{"formula": "ordered AlAs₀.₅Sb₀.₅", "sg": "R3m, No. 160", "case": "uniaxial strain ε = +1% along [112̄0]", "xc": "GGA-PBEsol", "mean atomic volume [Å³ per atom]": 26.2}
{"formula": "NaAgGa₂Te₄", "sg": "I4̄, No. 82", "case": "biaxially strained by -2.25% in the (001) plane", "xc": "PET-OMat-S (machine-learned potential)", "mean atomic volume [Å³ per atom]": 33.1}
{"formula": "ScInCdAl", "sg": "Pmmm, No. 47", "xc": "HSE06 hybrid DFT", "mean atomic volume [Å³ per atom]": 20.4}
{"formula": "ZrGe₅O₃", "sg": "P31m, No. 157", "xc": "r2SCAN meta-GGA", "mean atomic volume [Å³ per atom]": 15.4}
{"formula": "LaOsSi3", "sg": "I4mm", "xc": "optB86b-vdW", "mean atomic volume [Å³ per atom]": 18.3}
{"formula": "ScTiRh", "sg": "P4/nmm, No. 129", "xc": "DFT-LDA", "mean atomic volume [Å³ per atom]": 16.7}
{"formula": "Sr₃Hf₂TiPt₆", "sg": "Cmmm, No. 65", "xc": "OFR2", "mean atomic volume [Å³ per atom]": 20.5}
{"formula": "Al2NP", "sg": "P3m1", "xc": "BLYP", "mean atomic volume [Å³ per atom]": 16.0}
{"formula": "B19 TiPt", "sg": "Pmma, No. 51", "case": "uniaxial strain ε = +4.5% along [001]", "experiment": "unstrained TiPt (Pm-3m): volume = 16.26 Å³/atom (diffraction)", "xc": "HSE12s+SOC", "mean atomic volume [Å³ per atom]": 15.5}
{"formula": "Ag₄SnSb", "sg": "P4/mmm, No. 123", "xc": "GGA-PBEsol", "mean atomic volume [Å³ per atom]": 19.5}
{"formula": "TaIrGa5", "sg": "P4/mmm", "xc": "r2SCAN meta-GGA", "mean atomic volume [Å³ per atom]": 16.3}
{"formula": "wolframite-type NiMoO₄", "sg": "P2/c, No. 13", "case": "uniaxial strain ε = -2.4% along [100]", "xc": "HSE06 hybrid DFT", "remark": "not the ground state", "mean atomic volume [Å³ per atom]": 10.5}
{"formula": "Ba2CN2Cl2", "sg": "C2/m", "xc": "r2SCAN meta-GGA", "mean atomic volume [Å³ per atom]": 24.9}
{"formula": "RuCoGa2", "sg": "C2/m", "xc": "SOGGA11", "mean atomic volume [Å³ per atom]": 13.3}
{"formula": "L10 AuCu", "sg": "P4/mmm", "case": "-1.6% uniaxial strain along [001]", "experiment": "unstrained AuCu (P4/mmm): volume = 14.39 Å³/atom (diffraction)", "xc": "HSE06 hybrid DFT", "mean atomic volume [Å³ per atom]": 14.8}
{"formula": "alpha-Bi₂SeO₅", "case": "uniaxial strain ε = +0.8% along [001]", "experiment": "unstrained Bi2SeO5 (Aem2): volume = 15.91 Å³/atom (293 K, diffraction)", "xc": "MACE-MPA-0+D3(BJ) (machine-learned potential)", "mean atomic volume [Å³ per atom]": 16.2}